Crystal	Symmetry	System	Method	Remark	Result	expt.
ZrGeO4	Cmmm	[100] axis strained uniaxially by +1%	PET-OMAD-S (machine-learned potential)	-	mean atomic volume 11.2 Å³/atom	unstrained ZrGeO4 (I41/a): volume = 10.41 Å³/atom (diffraction)
ZnIn2TiN4	P-6m2	-	PET-OMat-S (machine-learned potential)	-	elastic stiffness c44 55.94 GPa; Voigt-Reuss-Hill Poisson ratio ν_VRH 0.337; vL (polycrystal) 5.740 km/s; polycrystalline shear wave velocity 2.848 km/s; elastic Debye temperature θD 398.3 K	-
AuFeV2O7	C2	+0.5% biaxial strain in the (001) plane	DFT (PBE)	-	maximum spin magnetic moment on a single atom 3.923 Bohr magnetons; E_strain 0.115 meV atom⁻¹; average in-plane normal stress (+ tensile, − compressive) 0.518 GPa	-
Cd2I3Cl	R-3m	-0.8% biaxial strain in the (0001) plane	PBE+D3(BJ)	doubtful	harmonic average of the effective mass of holes over crystal directions 0.799 m_0	-
Hf2Zr3VN6	C2	[010] axis strained uniaxially by -1.5%	r2SCAN+SOC	-	calculated bandgap energy 0.00 eV	-
YInN2	R-3m	pressure: 1.5 GPa	HSE06@PBE	-	calculated direct gap Eg,dir 3.136 eV	-
Al2SeS	P6_3mc	-	PBE+D3(BJ)	-	wavenumber of the lowest-lying optical phonon at the Brillouin zone centre (negative if imaginary) 23.45 cm⁻¹	-
V2NP	R-3m	-	rev-vdW-DF2	-	mean atomic volume 11.1 Å³/atom	-
ScCrC2	P6_3/mmc	-	BLYP	-	mean atomic volume 10.7 Å³/atom	-
Ni4Ag5Sn3	P3m1	-	MACE-MPA-0 (machine-learned potential)	-	mean atomic volume 16.5 Å³/atom	-
SnSSe	-	2D sheet	r2SCAN meta-GGA	doubtful	valence band maximum below the vacuum level 6.30 eV	-
FeNi2	I4/mmm	+1.6% (001) biaxial strain	DFT (PBEsol)	-	lattice parameter a 2.511 angstrom; lattice parameter c 10.26 angstrom; crystal density 8.895 g/cc; ⟨dNN⟩ 2.462 angstrom; shortest Fe nearest-neighbour distance 2.462 angstrom; longest Fe bond length in the first coordination shell 2.511 angstrom	unstrained FeNi2 (awaruite, Pm-3m): density = 8.1 g/cm³ (natural mineral, specific gravity, minor Co, S and SiO2)